Computed values

Calculations on Ga5P3As2 [Imm2] with hybrid DFT (HSE06) yield a calculated bandgap of 2.07 eV. Experiment gives GaAs0.4P0.6 (alloy, F-43m) a band gap of 2.1 eV (300 K).
With hybrid DFT (HSE06), we obtain for BeZn$_{3}$S$_{2}$Se$_{2}$ [No. 38] a calculated bandgap of 3.12 eV.